Task: estimate the DFT (PBEsol) result for Ca3 Mn1 Ni1 O6 in No. 167 (-3.6% biaxial strain parallel to (11-20)) (remark: not the ground state; doubtful: two programs disagree under PBEsol).
Answer: median energy of the optical transitions 5.880 eV

Q: What does r2SCAN meta-GGA give for C2 Si1 Sn3 in No. 1 (under 5 GPa pressure)?
A: The density of states within about 0.2 eV of the Fermi level is 0.110 states/eV per atom.

Q: What does HSE06 hybrid DFT give for Sc2TaCo in Imm2 (-1% biaxial strain in the (010) plane)?
A: The volume is 17.9 Å³ per atom.

Q: What does DFT (PBEsol) give for Al1 Gd1 H6 in No. 166?
A: The largest spin moment on one atom is 6.765 μB.

In the lab, InSb (F-43m) shows a volume of 33.85 Å³/atom (diffraction).
Q: What does AM05 give for InSb (indium antimonide) in No. 187?
A: The volume is 25.9 Å³ per atom.

Task: estimate the r2SCAN+D3(BJ) result for C34H42N6NiS4 in No. 2 (under 2 GPa pressure) (remark: without LO-TO splitting).
Answer: highest zone-center phonon 3244 cm⁻¹

Task: estimate the DFT (PBEsol) result for Co3 O1 Rh1 in No. 221.
Answer: elastic constant C44 81.96 GPa, largest spin moment on one atom 1.566 μB, Poisson's ratio (Hill average) 0.326, longitudinal speed of sound in a polycrystal 6.094 km/s, transverse speed of sound in a polycrystal 3.095 km/s and elastic Debye temperature 470.1 K

Task: estimate the r2SCAN meta-GGA result for Al1 Ca1 Ir1 Sn1 in No. 36 (under 2 GPa pressure).
Answer: density of states within about 0.2 eV of the Fermi level 0.427 states/eV per atom